DFT results

1. SrZnHf2O6 (P4/mmm): DFT-PBEsol volume 13.4 Å³/atom
2. B1 tantalum carbide, -3% biaxial strain in (001), no Poisson relaxation: DFT-PBE density of states within about 0.2 eV of the Fermi level 0.297 states/eV per atom, mean Fermi velocity 10.04 10⁵ m/s, energy relative to the unstrained cell 61.33 meV/atom, mean in-plane stress, positive in tension -31.55 GPa
3. rutile zinc fluoride (P42/mnm), +0.8% strain applied along the [100] axis: HSE06@PBE calculated band gap 6.06 eV [lab value: unstrained ZnF2 (P42/mnm): band gap = 7.0 eV]
4. rock-salt CrN (Fm-3m): WC (remark: not the ground state) density of states within about 0.2 eV of the Fermi level 1.158 states/eV per atom, mean Fermi velocity 2.503 10⁵ m/s, spin polarisation near the Fermi level 55.52 %, largest spin moment on one atom 1.712 μB [lab value: ordered moment = 2.4 μB (for Cr, in the orthorhombic phase below the Néel point, by neutron diffraction)]